Simulation summary

hexagonal Ti5In in P-62m ((0001)-plane biaxial strain: +0.5%) was studied in DFT (r2SCAN) (remark: without LO-TO splitting), where its highest optical phonon frequency at Γ equals 254 cm^-1.
trigonal GaAl7P8 in P3m1 was studied in DFT (r2SCAN) (remark: without LO-TO splitting), where its highest optical phonon frequency at Γ equals 490 cm^-1.
Within DFT (LDA), tetragonal Tl2PBi in I-42d (remark: without LO-TO splitting) is found to have a highest optical phonon frequency at Γ of 277 cm^-1.
Within DFT-PBEsol, orthorhombic Al2InGaPSb3 in Amm2 (remark: without LO-TO splitting) is found to have a highest optical phonon frequency at Γ of 355 cm^-1.
trigonal InGaPAs in P3m1 was studied in DFT-PBEsol (remark: without LO-TO splitting), where its highest optical phonon frequency at Γ equals 339 cm^-1.
Within DFT-PBEsol, NaCl-type InAs (-4.5% [110] uniaxial strain) (remark: without LO-TO splitting) is found to have a highest optical phonon frequency at Γ of 134 cm^-1. As measured, unstrained InAs (F-43m) has a highest zone-centre phonon of 214.8 cm⁻¹.
Within DFT-PBEsol, orthorhombic Mg2Hg2SSeTe2 in Cmm2 (remark: without LO-TO splitting) is found to have a highest optical phonon frequency at Γ of 324 cm^-1.
tetragonal CuIn2PSe2 in I-4m2 was studied in WC (remark: without LO-TO splitting), where its highest optical phonon frequency at Γ equals 310 cm^-1.
Within DFT (r2SCAN), tetragonal In5As4Sb in I-4m2 (+0.8% [001] uniaxial strain) (remark: without LO-TO splitting) is found to have a highest optical phonon frequency at Γ of 221 cm^-1.
monoclinic PtSnSeS2 in C2/m ((010)-plane biaxial strain: -0.75%) was studied in r2SCAN+rVV10 (remark: without LO-TO splitting), where its highest optical phonon frequency at Γ equals 381 cm^-1.
Within SevenNet-0+D3(BJ) (machine-learned potential), CsLaS2 in R-3m (remark: without LO-TO splitting) is found to have a highest optical phonon frequency at Γ of 232 cm^-1.
Within hybrid DFT (HSE06), orthorhombic LaMoN3 in Ama2 (at the lattice parameters of YMoN3) (remark: without LO-TO splitting) is found to have a highest optical phonon frequency at Γ of 1003 cm^-1.
trigonal Zr2SnS5Se in P3m1 was studied in SevenNet-0+D3(BJ) (machine-learned potential) (remark: without LO-TO splitting), where its highest optical phonon frequency at Γ equals 329 cm^-1.
Within DFT (r2SCAN), tetragonal Y3PdMg2 in P4/mmm (remark: without LO-TO splitting) is found to have a highest optical phonon frequency at Γ of 233 cm^-1.
Within PET-OMat-S (machine-learned potential), Ga2Al2AsBi3 in P3m1 (remark: without LO-TO splitting) is found to have a highest optical phonon frequency at Γ of 286 cm^-1.
Within MACE-MPA-0 (machine-learned potential), tetragonal CoPdZn2N in P4/mmm (remark: without LO-TO splitting) is found to have a highest optical phonon frequency at Γ of 755 cm^-1.